Computed values

Fe3Al2Si (P4/mmm) by LDA+SOC -> calculated energy band gap 0.00 eV
tetragonal AgCuCdSiSe$_4$ (#82), ε_[110] = +1.2%, uniaxial by DD-r2SCANH -> calculated energy band gap 1.41 eV
Cd3SnSeTe3 (R3m) by optB86b-vdW -> calculated energy band gap 0.51 eV
rhombohedral Ga$_7$As$_2$Sb$_5$ (#160) by DFT (LDA) -> calculated energy band gap 0.00 eV
monoclinic ordered CuGaS$_{0.5}$Te$_{1.5}$ (#5) by hybrid DFT (HSE06) -> calculated energy band gap 1.43 eV
tetragonal LaIrGe$_2$Si (#107) by hybrid DFT (HSE06) -> calculated energy band gap 0.00 eV
tetragonal Se (#139) by MN12-SX (remark: doubtful: the cell's symmetry or starting geometry may have kept it from a lower structure) -> calculated energy band gap 0.00 eV [experiment: Se (hexagonal selenium, P3121): band gap = 1.8 eV (quoted experimental value)]
tetragonal MnCd$_3$Se$_4$ (#111), in the unit cell of MnHg$_3$Se$_4$ by r2SCAN+rVV10 -> calculated energy band gap 1.17 eV